Computed values

We ran PBE+D3(BJ) on hexagonal SbVSe₄ (No. 194) (under biaxial strain of -2.4% in the (0001) plane) and found that its mean atomic volume is 21.6 Å^3/atom. We ran MS2 on WC-type NbN (P-6m2) and found that its electronic density of states near the Fermi level (within about 0.2 eV) is 0.095 states/eV per atom. We ran PBE on orthorhombic CdSiO₃ (No. 31) and found that its mean atomic volume is 16.3 Å^3/atom. In the lab, CdSiO3 (P21/c) shows a volume of 12.62 Å³/atom (293 K, diffraction). When orthorhombic Ta₂NbZrSi₂ (No. 38) (P = 6 GPa) is calculated with LDA, the electronic density of states near the Fermi level (within about 0.2 eV) is 0.675 states/eV per atom. We ran HSE06 on a two-dimensional structure of MoWO₆ (remark: doubtful) and found that its electron affinity χ is 8.62 eV. When orthorhombic InSc₄N₅ (No. 71) (under biaxial strain of +0.75% in the (100) plane) is calculated with PBEsol, the lattice parameter a is 3.186 angstrom, the length of lattice vector b is 4.545 angstrom, the c-axis lattice parameter is 16.03 angstrom, the D_calc is 5.217 g cm⁻³, the ⟨dNN⟩ is 2.230 angstrom and the shortest N–X distance (X in the first shell) is 2.202 angstrom. We ran SevenNet-0 (machine-learned potential) on rhombohedral Al₃In₂Sc₂N₇ (No. 160) (under biaxial strain of -1.5% in the (0001) plane) and found that its mean atomic volume is 10.4 Å^3/atom. When hcp Cu (P63/mmc) (-1.6% biaxial strain in the (0001) plane) is calculated with PBEsol, the mean atomic volume is 11.1 Å^3/atom. In experiments on unstrained Cu (Fm-3m), the volume is 11.60 Å³/atom (diffraction). We ran PBEsol on hexagonal close-packed Ta and found that its electronic density of states near the Fermi level (within about 0.2 eV) is 1.293 states/eV per atom and its mean carrier speed at the Fermi energy is 4.909 10⁵ m/s. When hexagonal WSbBr (No. 187) is calculated with rev-vdW-DF2, the electronic density of states near the Fermi level (within about 0.2 eV) is 0.747 states/eV per atom. When trigonal Al₂YLaO₆ (No. 164) is calculated with r2SCAN, the ΔHf is -3.47 eV atom⁻¹. We ran LDA on rhombohedral Ga₃AlO₆ (No. 146) (under biaxial strain of +1.5% in the (0001) plane) and found that its electron band mass is 0.27 mₑ. We ran PBEsol on monoclinic Ga₄TeSe₂S (No. 8) (under biaxial strain of +1.2% in the (001) plane) and found that its direction-averaged hole mass mh (harmonic mean) is 0.291 mₑ. We ran HSE06 on trigonal In₄Se₃S (No. 164) (P-3m1 ordering, 17% unlike pairs) (remark: doubtful: it includes the strain energy of another functional's geometry) and found that its total-energy difference E − E(ordered P3m1) is 0.032 meV/atom. We ran PW91 on hexagonal GeTe (No. 194) and found that its electronic density of states near the Fermi level (within about 0.2 eV) is 0.134 states/eV per atom and its relative energy vs. the R3m polymorph is 73.14 meV/atom. When WVO4 (Cmmm) is calculated with r2SCAN, the net magnetic moment μ is 0.36 μB per atom. When In4PAs3 (Amm2) is calculated with PBE, the D_calc is 5.149 g cm⁻³, the ⟨dNN⟩ is 2.634 angstrom, the lattice parameter a is 4.336 angstrom, the length of lattice vector b is 8.678 angstrom, the c-axis lattice parameter is 12.26 angstrom and the average nearest-neighbor distance at the 4-coordinate In site is 2.656 angstrom. We ran PBEsol on zinc-blende BiGa ([001] axis strained uniaxially by +1.6%) and found that its mean atomic volume is 31.9 Å^3/atom. We ran r2SCAN on orthorhombic RbC₈ (No. 70) ([010] axis strained uniaxially by -1.5%) (remark: doubtful) and found that its electronic density of states near the Fermi level (within about 0.4 eV) is 0.174 states/eV per atom. We ran BLYP+D3 on rhombohedral AlGa₃AsSb₃ (No. 160) (under biaxial strain of -1.5% in the (0001) plane) and found that its calculated minimum direct band gap is 0.271 eV. When γ-Zn₃P₂O₈ (uniaxially strained by +2% along [010], zero transverse strain) is calculated with LDA, the direction-averaged hole mass mh (harmonic mean) is 2.232 mₑ. We ran MACE-MPA-0 (machine-learned potential) on cubic WFe₇ (No. 229) (shear strain of +0.75% between the [110] and [001] directions) and found that its strain-induced change in total energy is 0.263 meV/atom and its shear stress is 0.920 GPa. When anatase (TiO₂) (under biaxial strain of -0.8% in the (100) plane) is calculated with PBE, the electron band mass is 0.59 mₑ. In the lab, unstrained TiO2 (anatase, I41/amd) shows an electron mass of 1 m_e (approximate). When tetragonal RbH₈InN₄ (No. 85) (under biaxial strain of +0.75% in the (001) plane) is calculated with PBEsol, the direction-averaged hole mass mh (harmonic mean) is 2.992 mₑ, the strain-induced change in total energy is -0.091 meV/atom and the average in-plane stress (tensile positive) is 0.024 GPa.